In experiments on Ga0.5In0.5P (alloy, F-43m), the band gap is 1.9 eV (295 K). At the PBEsol+D3 level, ordered Ga0.5In0.5P (P3m1) shows a calculated Eg of 0.66 eV. Experiment gives unstrained InP (zinc blende, F-43m) a band gap of 1.34 eV (300 K). According to GW (G₀W₀@LDA), zinc-blende InP (F-43m) (+3% uniaxial strain along [001]) has a calculated Eg of 1.13 eV. At the HSE06 level, ordered MgS0.5Se0.5 (P3m1) shows a calculated Eg of 3.89 eV. Experiment gives unstrained CoAl (Pm-3m) a band gap of 0 eV (metallic, no gap). According to PBE, CoAl (Pm-3m) (lattice parameters set to IrAl values) has a calculated Eg of 0.00 eV. At the r²SCAN level, Ga2AlNAs2 (I-4m2) (under biaxial strain of +2% in the (001) plane) shows a calculated Eg of 0.58 eV. When unstrained ZnS (2H, P63mc) is measured, the band gap is 3.91 eV (2 K, gap at Gamma). According to GW (G₀W₀@LDA), hexagonal ZnS (under biaxial strain of -3% in the (0001) plane) has a calculated Eg of 3.44 eV. At the PBEsol level, Ti2CSn MAX phase shows a calculated Eg of 0.00 eV. Measurements on unstrained BN (P-6m2) find an optical gap of 6.04 eV (deep-UV cryogenic micro-photoluminescence of the exciton). At the HSE03 level, BN (P-6m2) (-1.5% biaxial strain in the (0001) plane) shows a calculated Eg of 5.51 eV.